orthorhombic Cu3Co7 [Amm2, No. 38], ε_[010] = -1%, uniaxial by PBEsol → electronic density of states near the Fermi level (within about 0.2 eV) 0.797 states/eV per atom, spin polarization near the Fermi level -57.32 %, largest local spin magnetic moment μ_spin 1.645 μ_B, energy difference ΔE with respect to the unstrained lattice 1.014 meV/atom, uniaxial stress (tension positive) -3.110 GPa
monoclinic ZnMg5O6 [C2/m, No. 12] by PBE+D3 → electron effective mass m* 0.33 m_e
Hf4ZrN5 [R-3m], -0.5% biaxial strain in the (0001) plane by PBEsol → volume per atom 11.4 A^3/atom
anatase-type ZrO2 [I41/amd], -1% biaxial strain in the (110) plane by LDA → volume per atom 13.8 A^3/atom; vs observed: unstrained ZrO2 (P21/c): volume = 11.73 Å³/atom (298 K, diffraction)
trigonal NbW2VS8 [P3m1, No. 156], +2.25% (0001) biaxial strain by PBE → largest local spin magnetic moment μ_spin 0.680 μ_B
MgGeN2 [P21/c], +2% biaxial strain in the (010) plane, other dimensions held by revTPSS → electron effective mass m* 0.23 m_e
monoclinic Ge2Ga2Te5 [Cm, No. 8] by PET-OMat-S (machine-learned potential) → formation energy from the elements -0.10 eV atom⁻¹
tetragonal ZrHfN2 [P4/mmm, No. 123], at 6 GPa by PBEsol → dilatation ΔV/V -2.030 %
trigonal SnSi7C8 [P3m1, No. 156], -3% strain along the [0001] axis, no transverse cell relaxation by GFN1-xTB (tight binding) → calculated direct band gap 2.678 eV
wurtz-stannite ZnCu2SiS4, -1.2% (001) biaxial strain by PET-OMat-S (machine-learned potential) → volume per atom 18.0 A^3/atom; vs observed: unstrained ZnCu2SiS4 (Pmn21): volume = 18.26 Å³/atom (296 K, diffraction)
trigonal Hf3SnPb2O9 [P-3m1, No. 164] by PBE+U → electron effective mass m* 0.28 m_e
L10 FeNi, under biaxial strain of +2% in the (001) plane, other dimensions fixed by SevenNet-l3i5 (machine-learned potential) → softest optical mode frequency at q = 0 (negative if unstable) 166.9 cm^-1
monoclinic Ti2TaHf3N6 [C2/m, No. 12] by r2SCAN → D_calc 11.51 g/cm^3, mean distance to the closest neighbouring atom 2.188 Å, lattice parameter along the a axis 9.872 Å, b lattice parameter 4.423 Å, unit-cell edge length c 6.245 Å, angle between the a and c axes of the conventional cell 108.4 degrees
monoclinic Nb2AsP [Pc, No. 7], ε_[010] = +1%, uniaxial by PBE → volume per atom 16.9 A^3/atom
monoclinic V3BaO8 [P21/m, No. 11] by PBE+U → largest local spin magnetic moment μ_spin 1.010 μ_B
tetragonal Ag3Co3Sb2 [P4mm, No. 99] by PET-OMat-S (machine-learned potential) → formation energy from the elements 0.17 eV atom⁻¹
orthorhombic AlTlMg2Cl8 [Cmmm, No. 65] by PBE+D4 → calculated direct band gap 3.548 eV
tetragonal LiTlI2 [P4/mmm, No. 123] by MACE-MPA-0 (machine-learned potential) (remark: without LO-TO splitting) → highest-frequency Γ mode without LO–TO splitting 152 cm^-1
orthorhombic Sn2InAg5 [Pmm2, No. 25], at 2 GPa by PBE → lattice parameter along the a axis 4.850 Å, b lattice parameter 6.280 Å, unit-cell edge length c 5.254 Å, D_calc 9.251 g/cm^3, mean distance to the closest neighbouring atom 2.974 Å, min. In–1NN distance 2.968 Å
monoclinic ZrHfSe4 [C2/m, No. 12], +6.75% [010]/[001] shear strain by vdW-DF-cx → softest optical mode frequency at q = 0 (negative if unstable) 50.72 cm^-1
monoclinic Ga7InSe4S4 [Cm, No. 8], ε_[010] = +1%, uniaxial by PBE+D3(BJ) → volume per atom 23.8 A^3/atom
orthorhombic Zn3SSe2 [Cmc21, No. 36], -4.5% (100) biaxial strain by r2SCAN → hole effective mass (harmonic mean over directions) 0.380 m_e, energy difference ΔE with respect to the unstrained lattice 34.35 meV/atom, average in-plane stress (σxx + σyy)/2 (tensile > 0) -5.345 GPa
rhombohedral Nb2LiKO6 [R3, No. 146] by SevenNet-0+D3(BJ) (machine-learned potential) → softest optical mode frequency at q = 0 (negative if unstable) 73.74 cm^-1
TaAs [P63/mmc] by revPBE → electronic density of states near the Fermi level (within about 0.2 eV) 0.322 states/eV per atom
wurtzite GaSb by PBEsol → volume per atom 28.5 A^3/atom
trigonal Sn2GeTe3 [P-3m1, No. 164], +5.4% [1-100]/[11-20] shear strain by PBE → mean distance to the closest neighbouring atom 3.066 Å, min. Ge–1NN distance 2.993 Å, longest Ge bond length in the first coordination shell 3.097 Å
orthorhombic CoBaSO [Cmcm, No. 63], FM state by PBE → magnetic moment 0.74 μB/atom
orthorhombic Ni2OSBr2 [Pmm2, No. 25] by LDA → formation energy from the elements -0.60 eV atom⁻¹
Fe6GaSn [P-6m2], spins ferromagnetic by SCAN (remark: doubtful: it includes the strain energy of another functional's geometry) → formation energy from the elements -0.04 eV atom⁻¹
monoclinic Nb4Ta3N7 [C2/m, No. 12] by r2SCAN → calculated electronic band gap 0.00 eV
YGaInN3 [P3m1], on the lattice of YScInN3 by PBEsol → hole effective mass (harmonic mean over directions) 0.652 m_e
cubic HgCs2S [Fm-3m, No. 225] by vdW-DF-C09 → hole effective mass (harmonic mean over directions) 1.039 m_e, Voigt–Reuss–Hill shear modulus 9.83 GPa, VRH Young's modulus 26.14 GPa, elastic stiffness constant C11 30.21 GPa, elastic stiffness constant C12 23.35 GPa